Bi2O3 (P-4b2): calculated and measured properties

Volume
- measured: 16.88 Å³/atom (diffraction)
- measured: 16.86 Å³/atom (diffraction)
- calculated, GGA-PBEsol: 18.29 Å³/atom
- calculated, r²SCAN: 18.54 Å³/atom
- calculated, MACE-MPA-0 (machine-learned potential): 18.87 Å³/atom

Lattice constant c
- measured: 5.63 Å (diffraction)
- calculated, r²SCAN: 5.445 Å

Lattice constant a
- measured: 7.743 Å (diffraction)
- measured: 7.74 Å (diffraction)
- calculated, r²SCAN: 8.253 Å